Simulation summary

D019 Ir3Mo by DFT (LDA) → calculated band gap 0.00 eV
Ba3Sr3Sn2O2 (R-3m), 1 + 1 superlattice by DFT (r2SCAN) → calculated band gap 0.00 eV
Pt6Sr2BC (#99), (2,2) superlattice by hybrid DFT (HSE06) → calculated band gap 0.00 eV
MoAs2 (Cmc21) by hybrid DFT (HSE06) → calculated band gap 0.00 eV; vs observed: MoAs2 (C2/m): band gap 0 eV (a metal, no gap)
MoCrAs4 (#187), (1,1) superlattice by hybrid DFT (HSE06) → calculated band gap 0.00 eV
monoclinic magnesium tungstate by HISS → calculated band gap 5.72 eV; vs observed: band gap 4.06 eV (wolframite, direct, optical absorption)
PtIrCo4Ti2 (#123), (1,1) superlattice by hybrid DFT (HSE06) → calculated band gap 0.00 eV
Ni2PtCoIr4 (#115), (2,2) superlattice by r²SCAN+rVV10 → calculated band gap 0.00 eV
Cu6PtPdMg4 (#166), (1,1) superlattice by DFT (LDA) → calculated band gap 0.00 eV
rock-salt zirconium nitride (#225) by hybrid DFT (HSE06) → calculated band gap 0.00 eV; vs observed: band gap 0 eV (a metal, no gap)
aluminum selenide (#44) by B3PW91 → calculated band gap 2.85 eV; vs observed: Al2Se3 (α): band gap 3.1 eV
ordered InSeTe0.5S0.5 (#8), (1,1) superlattice by sX-LDA → calculated band gap 0.53 eV
ordered CuCNSe0.5S0.5 (#156), (2,2) superlattice by hybrid DFT (HSE06) → calculated band gap 3.00 eV
ordered YTa0.5Nb0.5O4 (#82), (1,1) superlattice by DFT (LDA) → calculated band gap 3.80 eV
NiCoIr2Sc4 (#166), (1,1) superlattice by mBEEF → calculated band gap 0.00 eV
PdPtSi (P63mc) by PBEsol+DMFT → calculated band gap 0.00 eV
BiRh2SbS2 (#4), (2,2) superlattice by DFT (LDA) → calculated band gap 0.54 eV
PbCaBa (#62) by DFT (r2SCAN) → calculated band gap 0.51 eV
MgCaSrPAs (#36) by DFT (r2SCAN) → calculated band gap 1.49 eV
ordered Zn0.5Cd0.5CN2 (#166), (1,1) superlattice by r²SCAN+D3(BJ) → calculated band gap 2.68 eV
Hf3Zr3PtPd (R3), 1 + 1 superlattice by PBEsol+DMFT → calculated band gap 0.00 eV
Pt4NiRu (#38) by DFT (PBEsol) → calculated band gap 0.00 eV
Ni4Ti (#166) by hybrid DFT (HSE06) (remark: doubtful: the cell isn't fully relaxed) → calculated band gap 0.00 eV
VCoSiGe (P21/m), 2 + 2 superlattice by HISS → calculated band gap 0.00 eV
ordered SrSbO2Br0.5Cl0.5 (#6), (1,1) superlattice by DD-RSH-CAM → calculated band gap 5.54 eV
CoNiZr4 (#97) by PBEsol+DMFT → calculated band gap 0.00 eV
ordered ZnInAsSe0.5S0.5 (#6), (2,2) superlattice by DFT (PBEsol) → calculated band gap 0.00 eV
PbSnTe2 (R3m) by TASK → calculated band gap 0.90 eV
La2NiCuAs2 (P-6m2) by PBEsol+DMFT → calculated band gap 0.00 eV
YbPtPb2 (P4/mmm) by DFT (LDA) → calculated band gap 0.00 eV
ordered Cd0.5Hg0.5Te (#129), (4,4) superlattice by hybrid DFT (HSE06) → calculated band gap 0.00 eV
Rh2MoTa (#123), (4,4) superlattice by DFT (PBEsol) → calculated band gap 0.00 eV